Calculations on palladium iodate (space group No. 61) with revPBE (remark: it relaxed far from the starting structure) yield a volume of 20.7 Å^3/atom. In the lab, it shows a volume of 14.76 Å³/atom (293 K, diffraction).

Calculations on B2 LuIr with DFT (PBE) yield a volume of 19.0 Å^3/atom. Measurements on it find a volume of 18.50 Å³/atom (diffraction).

Calculations on cubic Laves phase GdIr2 with vdW-DF3-opt2 yield a volume of 18.0 Å^3/atom. Measurements on GdIr2 (Fd-3m) find a volume of 17.93 Å³/atom (diffraction).

With LC-ωPBE, we obtain for alpha-tin monoselenide (r2SCAN+rVV10 optimized structure) a computed minimum direct energy gap of 5.10 eV. As measured, it has a smallest direct gap of 1.3 eV.